{"compound": "Ag2CuSn", "space_group": "P3m1, No. 156", "system": "under 2.5 GPa", "method": "PBEsol+D3(BJ)", "remark": "doubtful: the k-mesh, or the interpolation on it, may be too coarse", "N(E) within ~0.2 eV of E_F [states/eV per atom]": 0.346, "⟨v_F⟩ [10⁵ m/s]": 9.232}
{"compound": "Ni20B6Sn3", "space_group": "Fm-3m", "system": "+3% uniaxial strain along [111], other dimensions held", "method": "GGA-PBEsol", "largest local magnetic moment (spin contribution) [μB]": 0.001}
{"compound": "Cr2MnO4", "space_group": "F-43m, No. 216", "method": "GGA-PBEsol", "enthalpy of formation [eV/atom]": -1.9}
{"compound": "ordered Ta1.5Nb0.5Se5", "space_group": "P4mm, No. 99", "method": "MACE-MPA-0 (machine-learned potential)", "remark": "without LO-TO splitting", "maximum zone-center phonon frequency (no LO-TO splitting) [cm^-1]": 277}
{"compound": "HfSSe", "space_group": "P3m1", "system": "+2% uniaxial strain along [11-20]", "method": "HSE", "calculated direct band gap [eV]": 2.235}
{"compound": "HfOs", "space_group": "Pm-3m, No. 221", "system": "+2% equibiaxial strain in (111)", "method": "GGA-PBE", "lowest zone-centre optic mode frequency (negative when imaginary) [cm^-1]": 134.9}
{"compound": "BaIn2P2", "space_group": "P63/mmc, No. 194", "method": "RPBE", "remark": "without LO-TO splitting", "maximum zone-center phonon frequency (no LO-TO splitting) [cm^-1]": 252}
{"compound": "NaInO2", "space_group": "R-3m", "system": "at 20 GPa", "method": "GGA-PBE", "calculated bandgap energy [eV]": 2.6, "expt.": "NaInO2 (rhombohedral delafossite, R-3m) at ambient pressure: band gap 3.9 eV (powder, diffuse reflectance spectroscopy)"}
{"compound": "Li2CuGe", "space_group": "F-43m", "system": "on the lattice of Li2AuGe", "method": "AM05", "N(E) within ~0.2 eV of E_F [states/eV per atom]": 0.288, "⟨v_F⟩ [10⁵ m/s]": 8.759}
{"compound": "Sc2TaVO8", "space_group": "I-4", "system": "+3% biaxial strain in the (001) plane", "method": "r²SCAN", "average in-plane stress (σ_xx + σ_yy)/2 (tensile > 0) [GPa]": 10.08}
{"compound": "Cd3CoO4", "space_group": "Pm, No. 6", "method": "GGA-PBEsol", "mass per unit volume [g cm⁻³]": 6.489, "average nearest-neighbor distance ⟨d_NN⟩ [Å]": 2.041, "cell parameter a [Å]": 5.633, "lattice parameter b [Å]": 3.440, "lattice constant c [Å]": 6.077, "∠(a, c) of the conventional cell [°]": 90.93}
{"compound": "NiSi2", "space_group": "Fm-3m", "system": "-0.75% biaxial strain in the (001) plane", "method": "GFN1-xTB (tight binding)", "strain energy per atom [meV atom⁻¹]": 0.188, "average in-plane stress (σ_xx + σ_yy)/2 (tensile > 0) [GPa]": -0.112}
{"compound": "AgSbTi2O6", "space_group": "R3", "method": "HSE", "calculated bandgap energy [eV]": 3.5}
{"compound": "Fe6NiPt", "space_group": "P4/mmm, No. 123", "system": "-1.5% [100] uniaxial strain", "method": "GGA-PBEsol", "cell volume per atom [Å3/atom]": 12}
{"compound": "B1 BaTe", "method": "GGA-PBE", "cell volume per atom [Å3/atom]": 44, "expt.": "volume 42.62 Å³/atom (diffraction)"}
{"compound": "Ge2NiPd", "space_group": "Pmn21, No. 31", "system": "strained +3.6% in shear between [100] and [001]", "method": "GGA-PBEsol", "average nearest-neighbor distance ⟨d_NN⟩ [Å]": 2.398, "minimum first-shell distance around Pd [Å]": 2.398, "longest Pd–X distance (X = first-shell neighbor) [Å]": 2.919}
{"compound": "CdO6W2Zn", "space_group": "R3, No. 146", "system": "under 10 GPa", "method": "GGA-PBEsol", "cell parameter a [Å]": 4.866, "lattice constant c [Å]": 16.08, "mass per unit volume [g cm⁻³]": 9.693, "average nearest-neighbor distance ⟨d_NN⟩ [Å]": 2.005, "W-site bond length averaged over the 6 nearest neighbours [Å]": 2.021}
{"compound": "AgGe2O6Sc", "space_group": "R-3, No. 148", "method": "GGA-PBEsol", "m_e* [m_e]": 0.41}
{"compound": "HfO8Si3", "space_group": "C222, No. 21", "method": "GGA-PBEsol", "remark": "doubtful: two programs disagree under PBEsol", "direction-averaged hole mass m_h (harmonic mean) [m_e]": 3.137}
{"compound": "Al2LaLuO6", "space_group": "P4/mmm, No. 123", "system": "under 2.5 GPa", "method": "r²SCAN", "cell volume per atom [Å3/atom]": 10}
{"compound": "NiO3Sn", "space_group": "R-3, No. 148", "method": "GGA-PBE", "enthalpy of formation [eV/atom]": -1.2}
{"compound": "Co6NbTi", "space_group": "P-6m2, No. 187", "system": "strained +2.25% in shear between [0001] and [1-100]", "method": "revTPSS", "net magnetization [Bohr magnetons per atom]": 0.0}
{"compound": "AlIrRuTi", "space_group": "P4mm, No. 99", "system": "+2% [110] uniaxial strain", "method": "PET-OMat-S (machine-learned potential)", "cell volume per atom [Å3/atom]": 14}
{"compound": "Al7CsGeSr", "space_group": "P4mm, No. 99", "method": "PET-OMat-S (machine-learned potential)", "lowest zone-centre optic mode frequency (negative when imaginary) [cm^-1]": 35.70}